Simulation summary

| Compound | Space group | Case | Theory | Remark | E_vac − E_VBM [eV] | experimental value |
|---|---|---|---|---|---|---|
| trigonal calcium magnesium copper phosphide (CaMgCu₂P₂) | P3̄m1 | (112̄0) surface plane, film thickness 3.9 Å | hybrid DFT (HSE06) | - | 4.26 | - |
| HgP2 | P43212 | (001) surface, 19.6 Å film | hybrid DFT (HSE06) | - | 5.11 | - |
| okayamalite (Ca₂B₂SiO₇) | - | (100) surface plane, film thickness 10.6 Å | optB88-vdW | - | 6.25 | - |
| (110)-oriented cubic ceria surface | - | film thickness 9.5 Å | HISS | - | 6.11 | CeO2 (Fm-3m): ionisation energy = 7.55 eV (film, (111) face, photoelectron spectroscopy) |
| monoclinic magnesium beryllium sulfide (MgBe₂S₃) | Cc | (010) surface plane, film thickness 5.5 Å | WC | - | 5.92 | - |
| trigonal calcium yttrium telluride (CaY₂Te₃) | P3̄m1 | (112̄0) surface plane, film thickness 4.4 Å | DFT (r2SCAN) | - | 2.94 | - |
| (010)-oriented orthorhombic AgScTe₂O₈ surface | Cmmm | film thickness 10.7 Å | HLE16 | - | 8.00 | - |
| trigonal ordered In₀.₅Ga₀.₅Se | P3m1 | ultrathin sheet, thickness of 3 layers | r²SCAN+D3(BJ) | doubtful | 5.55 | - |
| (112̄0)-oriented trigonal ordered Sr₀.₅Ca₀.₅ZnSi surface | P3̄m1 | film thickness 10.5 Å | DFT (PBEsol) | - | 3.15 | - |
| WSTe | Pm | sheet, 2 layers | rVV10 | - | 4.95 | - |
| HfTiPt2Se8 | C2 | sheet, 2 layers | HSE06+D3(BJ) | doubtful: the cells may differ in a second way, such as a distortion that only some of them made, so their differences needn't come from the stated change | 5.91 | - |
| MgZn2Se2Te | Imm2 | (100) surface, 8.3 Å film | hybrid DFT (HSE06) | - | 6.32 | - |
| InAl4As3Sb2 | Cm | (010) surface, 8.4 Å film | DFT (r2SCAN) | - | 5.36 | - |
| CoTeMoO₆ | - | neutral v_O center (1-fold site) in a sheet, 36 atoms per supercell | hybrid DFT (HSE06) | not the ground state; doubtful | 6.08 | - |
| (100)-oriented orthorhombic strontium peroxide surface | Immm | film thickness 18.9 Å | DFT (r2SCAN) | - | 3.44 | - |
| Ga2SeS | - | sheet | sX-LDA | - | 6.51 | - |